How well do first-principles methods describe antifluorite Be2C?

Volume: calculated: PET-OMat-S (machine-learned potential) 6.778 Å³/atom; MS2 6.66 Å³/atom; vdW-DF-cx 6.78 Å³/atom; revTPSS 6.75 Å³/atom; OFR2 6.84 Å³/atom; rSCAN 6.686 Å³/atom; PBE 6.771 Å³/atom; r2SCAN 6.723 Å³/atom; r2SCAN+rVV10 6.71 Å³/atom; B3LYP 6.71 Å³/atom; LDA 6.48 Å³/atom; PBEsol 6.675 Å³/atom; HSE06 6.654 Å³/atom; LAK 6.717 Å³/atom | lab: 6.77 Å³/atom (diffraction)
Young's modulus: calculated: PBEsol 514 GPa; OFR2 485 GPa; vdW-DF3-opt2 511 GPa; LDA 535.9 GPa; optB88-vdW 505 GPa; BLYP 480 GPa; PBE0 538 GPa; HSE06 536.1 GPa; PBE 501 GPa; optB86b-vdW 506 GPa; SCAN 533 GPa; r2SCAN0 548 GPa; B3LYP 517 GPa; r2SCAN 523.6 GPa | lab: 350 GPa; 317 GPa; 313.81 GPa (293 K); 314.4 GPa (CaF2 type)